## B2 NiAl (Pm-3m)
EAM (force field) results
shear modulus (Hill average): 24.30 GPa
Young's modulus (Hill average): 67.40 GPa
elastic constant C11: 104.2 GPa
elastic constant C12: 97.27 GPa
elastic constant C44: 65.40 GPa
Poisson's ratio (Hill average): 0.387
experimental value: shear modulus = 76 GPa, Young's modulus = 193 GPa (polycrystal, 295 K), C11 = 199 GPa, C12 = 143.2 GPa (single crystal), C44 = 112 GPa (B2, single crystal, 298 K), Poisson's ratio = 0.31 (CsCl type (B2))

## ordered CuIn0.5Ga0.5O2 (No. 164)
DFT-PBEsol results
shear modulus (Hill average): 43.62 GPa
Young's modulus (Hill average): 118.9 GPa
elastic constant C11: 187.6 GPa
elastic constant C12: 85.62 GPa
elastic constant C13: 110.5 GPa

## Si5 Sn1 (No. 119)
PET-MAD-S 1.6 (machine-learned potential) results
shear modulus (Hill average): 45.64 GPa
Young's modulus (Hill average): 114.4 GPa
elastic constant C11: 142.7 GPa
elastic constant C12: 33.74 GPa
elastic constant C13: 54.51 GPa
elastic constant C33: 123.4 GPa

## Al1 In5 N6 (No. 156)
PET-OMAD-S (machine-learned potential) results
shear modulus (Hill average): 53.02 GPa
Young's modulus (Hill average): 141.3 GPa
elastic constant C11: 212.1 GPa
elastic constant C12: 109.1 GPa
elastic constant C13: 93.95 GPa
elastic constant C33: 248.2 GPa

## B1 In2 N3 (No. 36)
PET-OMAD-S+D3(BJ) (machine-learned potential) results
shear modulus (Hill average): 94.80 GPa
Young's modulus (Hill average): 244.5 GPa
Poisson's ratio (Hill average): 0.290
longitudinal speed of sound in a polycrystal: 6.754 km/s
transverse speed of sound in a polycrystal: 3.676 km/s
elastic Debye temperature: 546.6 K

## gallium monophosphide (GaP) (No. 216), on the lattice of InP
LAK results
shear modulus (Hill average): 37.88 GPa
Young's modulus (Hill average): 76.84 GPa
elastic constant C11: 77.69 GPa
elastic constant C12: 0.72 GPa
elastic constant C44: 37.47 GPa
experimental value: unstrained GaP (zincblende, F-43m): shear modulus = 58 GPa (isotropic polycrystal average), Young's modulus = 142.9 GPa (isotropic polycrystal average)

## Nb1 O6 Pb2 Ti1 (No. 25)
MACE-MPA-0 (machine-learned potential) results
shear modulus (Hill average): 38.24 GPa
Young's modulus (Hill average): 98.23 GPa
Poisson's ratio (Hill average): 0.284
longitudinal speed of sound in a polycrystal: 4.008 km/s
transverse speed of sound in a polycrystal: 2.200 km/s
elastic Debye temperature: 305.2 K

## Co5 Cu1 Sn6 (No. 164)
PET-OMat-S (machine-learned potential) results
shear modulus (Hill average): 36.83 GPa
Young's modulus (Hill average): 98.41 GPa
elastic constant C11: 121.8 GPa
elastic constant C12: 68.77 GPa
elastic constant C13: 98.70 GPa
elastic constant C33: 167.8 GPa